Computed values

Ba2MgSeO6 (Fm-3m) by RPA@r²SCAN (remark: doubtful: it includes the strain energy of another functional's geometry) → E$_{f}$ -2.31 eV per atom
B3 ZnO, -2.4% uniaxial strain along [110] by CHGNet 0.3.0 (machine-learned potential) → strain-induced change in total energy 2.100 meV/atom, σ$_{uniaxial}$ (tensile > 0) -2.219 GPa
In$_{4}$NAs$_{2}$P (P3m1) by PBEsol → mean atomic volume 24.1 Å3/atom
CaCu2Zn2 (I4/mmm) by HSE06 → N(E) within ~0.2 eV of E$_{F}$ 0.346 states/eV per atom
Sr2Pt2GaGe (P4mm) by PBEsol (remark: without LO-TO splitting) → top zone-centre optical mode 182 cm-1
MgHg$_{5}$S$_{3}$Se$_{3}$ (P3m1) by r²SCAN-L → E$_{f}$ -0.37 eV per atom
K$_{3}$NaN$_{4}$Cl$_{2}$ (Cm) by PBEsol → mean atomic volume 21.4 Å3/atom
pyrite-type SiO2 (Pa-3), at 3 GPa by BKS (force field) → mean atomic volume 7.1 Å3/atom; vs observed: SiO2 (P3221) at ambient pressure: volume 12.56 Å³/atom (298 K, diffraction)
ScGaAl2N4 (R3m) by PET-OMAD-S+D3(BJ) (machine-learned potential) → lowest ω$_{opt}$(Γ) (< 0 if imaginary) 84.23 cm-1
rocksalt TaC, +0.8% biaxial strain in the (110) plane by r²SCAN → mean atomic volume 11.2 Å3/atom; vs observed: unstrained TaC (Fm-3m): volume 11.04 Å³/atom (diffraction)
La$_{2}$NiZn (Amm2), +1.5% biaxial strain in the (001) plane by HSE06 (remark: without LO-TO splitting) → top zone-centre optical mode 169 cm-1
TaNbAs$_{2}$P$_{2}$ (P$\bar{1}$) by PBEsol → E$_{f}$ -0.66 eV per atom
CaIrAl3 (I4mm) by SG4 → E$_{f}$ -0.45 eV per atom
NbW (Fd$\bar{3}$m), -3% uniaxial strain along [001], other dimensions held by PBEsol → lowest ω$_{opt}$(Γ) (< 0 if imaginary) 178.4 cm-1
CsKNaAs (P-3m1), on the lattice of CsKNaP by HSE06 → mean nearest-neighbor separation 3.267 Å, mean distance between the arsenic site and the 3 closest atoms 2.995 Å
Li$_{2}$HgGeTe$_{4}$ (I$\bar{4}$2m) by PBEsol → bulk modulus 29 GPa
Hf$_{2}$V$_{3}$Pt (R$\bar{3}$m), +1.5% uniaxial strain along [0001] by r²SCAN → unit-cell parameter a 5.055 Å, lattice constant c 13.29 Å, theoretical density 11.94 g/cm3, mean nearest-neighbor separation 2.696 Å, shortest center-to-vertex distance in the Hf coordination polyhedron 2.970 Å, longest Hf–neighbour distance in the first coordination sphere 3.326 Å
Mg2CdI6 (C2/m) by PET-OMat-S+D3(BJ) (machine-learned potential) → mean atomic volume 34.4 Å3/atom
AgZnSn (P63mc) by r²SCAN → E$_{f}$ 0.14 eV per atom
KGaGeSe$_{3}$S (P1) by PET-OMAD-S+D3(BJ) (machine-learned potential) → E$_{f}$ -0.64 eV per atom
Sn3Se4Te2 (P3m1), at 1 GPa by r²SCAN+D3(BJ) → ΔV/V -3.150 %
CsSrH$_{2}$F (P4/mmm), at 1.5 GPa by BEEF-vdW (remark: without LO-TO splitting) → top zone-centre optical mode 1059 cm-1
Pr$_{2}$Zr$_{2}$O$_{5}$S$_{2}$ (I4/mmm) by r²SCAN → mean atomic volume 17.5 Å3/atom
Ni$_{4}$Ag (C2/m) by PBEsol → mean atomic volume 11.7 Å3/atom
SrPb$_{3}$Se$_{4}$ (Cmmm) by PET-OMat-S (machine-learned potential) → bulk modulus 45 GPa
SbGa$_{3}$Se$_{4}$Te$_{2}$ (Cm) by LDA → conduction-band effective mass 0.43 m0
MgPb5SSe5 (P2/m), +1.5% biaxial strain in the (001) plane by LDA → mean atomic volume 25.9 Å3/atom
AlInGa2As3Sb (Amm2, No. 38) by r²SCAN → lowest ω$_{opt}$(Γ) (< 0 if imaginary) 32.89 cm-1
α-GeTe, +0.5% uniaxial strain along [1-100] by r²SCAN → strain-induced change in total energy 0.142 meV/atom, σ$_{uniaxial}$ (tensile > 0) 0.319 GPa
FeCo$_{4}$Ni (P3m1) by PBEsol → lowest ω$_{opt}$(Γ) (< 0 if imaginary) 65.37 cm-1
RhGa3 (Pm-3m) by PBEsol → lowest ω$_{opt}$(Γ) (< 0 if imaginary) 30.11 cm-1
TaMoS3Se (P3m1) by HSE06+D3(BJ) → computed band gap 0.00 eV